Br3CsPd [#12] by DFT-r2SCAN -> a 7.491 Å, unit-cell parameter b 10.87 Å, c lattice constant 9.261 Å, D_calc 4.239 g/cm3, mean nearest-neighbor separation 2.677 Å, conventional unit cell angle β 95.31 degrees
FeSi [Pm-3m], at 12 GPa by DFT-r2SCAN -> a 2.692 Å, D_calc 7.145 g/cm3, mean nearest-neighbor separation 2.331 Å, shortest Fe–neighbor distance in the first coordination shell 2.331 Å, longest Fe–neighbour distance in the first coordination sphere 2.331 Å, relative change in volume ΔV/V_0 -3.967 %; vs expt.: FeSi (P213) at ambient pressure: density 6.17 g/cm³; FeSi (Pm-3m): a = 2.77 Å (film, X-ray diffraction)
O6PbRu2 [#162] by DFT-r2SCAN -> a 5.267 Å, c lattice constant 4.988 Å, D_calc 7.003 g/cm3, mean nearest-neighbor separation 1.995 Å
AuCu4In [F-43m] by DFT-r2SCAN -> a 6.957 Å, D_calc 11.16 g/cm3, mean nearest-neighbor separation 2.600 Å
AgCuO2 [Pmmm] by DFT-r2SCAN (remark: doubtful: two programs disagree under PBEsol) -> a 2.821 Å
Sc2InAlN4 [R3m], +2.25% biaxial strain in the (0001) plane by DFT-r2SCAN -> a 3.216 Å, c lattice constant 30.46 Å, D_calc 5.255 g/cm3, mean nearest-neighbor separation 2.224 Å, shortest N–neighbor distance in the first coordination shell 2.151 Å, longest N–neighbour distance in the first coordination sphere 2.341 Å
BiCl6Li2Rb [#148] by DFT-r2SCAN -> a 6.635 Å, c lattice constant 23.73 Å, D_calc 2.869 g/cm3, mean nearest-neighbor separation 2.642 Å, mean Cl–neighbor distance (3 nearest neighbors) 2.648 Å
K2CdSnS4 [I-42m], at 3 GPa by DFT-r2SCAN -> a 7.523 Å, c lattice constant 6.634 Å, D_calc 3.870 g/cm3, mean nearest-neighbor separation 2.619 Å, shortest Sn–neighbor distance in the first coordination shell 2.406 Å, longest Sn–neighbour distance in the first coordination sphere 2.406 Å; vs expt.: K2CdSnS4 (monoclinic) at ambient pressure: density 3.209 g/cm³ (X-ray density)
SrMgC2O6 [R-3] by DFT-r2SCAN -> a 4.912 Å, c lattice constant 16.45 Å, D_calc 3.361 g/cm3, mean nearest-neighbor separation 1.491 Å
AgPtW [#129], -1.2% biaxial strain in the (001) plane by DFT-r2SCAN -> a 2.755 Å, c lattice constant 12.50 Å, D_calc 17.04 g/cm3, mean nearest-neighbor separation 2.724 Å, shortest Pt–neighbor distance in the first coordination shell 2.708 Å, longest Pt–neighbour distance in the first coordination sphere 2.932 Å
F6LiV [#12], -1.2% uniaxial strain along [001] by DFT-r2SCAN -> a 8.917 Å, unit-cell parameter b 5.368 Å, c lattice constant 5.098 Å, D_calc 2.849 g/cm3, mean nearest-neighbor separation 1.806 Å, shortest V–neighbor distance in the first coordination shell 1.779 Å
AuLaOS [#67] by DFT-r2SCAN -> a 5.856 Å, unit-cell parameter b 5.868 Å, c lattice constant 9.074 Å, D_calc 8.178 g/cm3, mean nearest-neighbor separation 2.381 Å
AlHO2 [#160] by DFT-r2SCAN -> a 2.852 Å, c lattice constant 13.31 Å, D_calc 3.187 g/cm3, mean nearest-neighbor separation 1.355 Å; vs expt.: AlHO2 (diaspore, Pnma): density 3.38 g/cm³ (X-ray density)
c-S2Ti by DFT-r2SCAN -> a 9.813 Å, D_calc 3.149 g/cm3, mean nearest-neighbor separation 2.427 Å, shortest Ti–neighbor distance in the first coordination shell 2.427 Å, longest Ti–neighbour distance in the first coordination sphere 2.427 Å; vs expt.: S2Ti (hexagonal, P-3m1): density 3.22 g/cm³
zircon-type O4VY, +1.5% uniaxial strain along [001] by DFT-r2SCAN -> a 7.099 Å, c lattice constant 6.391 Å, D_calc 4.204 g/cm3, mean nearest-neighbor separation 1.811 Å, shortest V–neighbor distance in the first coordination shell 1.714 Å, longest V–neighbour distance in the first coordination sphere 1.714 Å; vs expt.: unstrained O4VY (I41/amd): density 4.22 g/cm³ (298 K); unstrained O4VY (zircon, I41/amd): a = 7.123, c = 6.291 Å
ordered SnS0.5Se0.5 [#141], at 2 GPa by DFT-r2SCAN -> a 5.860 Å, c lattice constant 11.70 Å, D_calc 5.764 g/cm3, mean nearest-neighbor separation 2.872 Å, average of the 6 shortest interatomic distances from the Sn site 2.928 Å
Be3HgTe4 [#215] by DFT-r2SCAN -> a 5.895 Å, D_calc 5.982 g/cm3, mean nearest-neighbor separation 2.526 Å, mean Be–neighbor distance (4 nearest neighbors) 2.494 Å
Ba4Ge3O10 [#139], -0.75% uniaxial strain along [110] by DFT-HSE06 -> a 3.918 Å, c lattice constant 28.80 Å, D_calc 6.968 g/cm3, mean nearest-neighbor separation 2.117 Å, shortest O–neighbor distance in the first coordination shell 1.868 Å, longest O–neighbour distance in the first coordination sphere 1.960 Å
ordered Ba0.25Sr0.5Ca0.25Se [#10] by DFT-r2SCAN -> a 7.710 Å, unit-cell parameter b 4.452 Å, c lattice constant 7.719 Å, D_calc 4.443 g/cm3, mean nearest-neighbor separation 3.120 Å, conventional unit cell angle β 109.4 degrees
B4Cr [#71], -1.6% biaxial strain in the (001) plane by DFT-r2SCAN -> a 2.803 Å, unit-cell parameter b 4.656 Å, c lattice constant 5.474 Å, D_calc 4.427 g/cm3, mean nearest-neighbor separation 1.793 Å, shortest B–neighbor distance in the first coordination shell 1.720 Å; vs expt.: B4Cr (Immm): a = 2.872, b = 4.748, c = 5.486 Å (293 K, diffraction, on the paper's own axes); unstrained B4Cr (Pnnm): density 4.25 g/cm³ (theoretical density)
wurtzite AlP [#186] by DFT-r2SCAN -> a 3.862 Å, c lattice constant 6.346 Å, D_calc 2.348 g/cm3, mean nearest-neighbor separation 2.367 Å, shortest P–neighbor distance in the first coordination shell 2.367 Å, longest P–neighbour distance in the first coordination sphere 2.377 Å; vs expt.: AlP (cubic, F-43m): density 2.4 g/cm³ (300 K)
Ga2AlPAs2 [P3m1] by DFT-r2SCAN -> a 3.960 Å, c lattice constant 9.704 Å, D_calc 4.376 g/cm3, mean nearest-neighbor separation 2.410 Å
AgNaTe [#129] by DFT-HSE06 -> a 4.551 Å, c lattice constant 7.486 Å, D_calc 5.536 g/cm3, mean nearest-neighbor separation 3.008 Å
BiO8SbSc2 [#65] by DFT-r2SCAN -> a 6.675 Å, unit-cell parameter b 6.933 Å, c lattice constant 6.444 Å, D_calc 6.110 g/cm3, mean nearest-neighbor separation 2.023 Å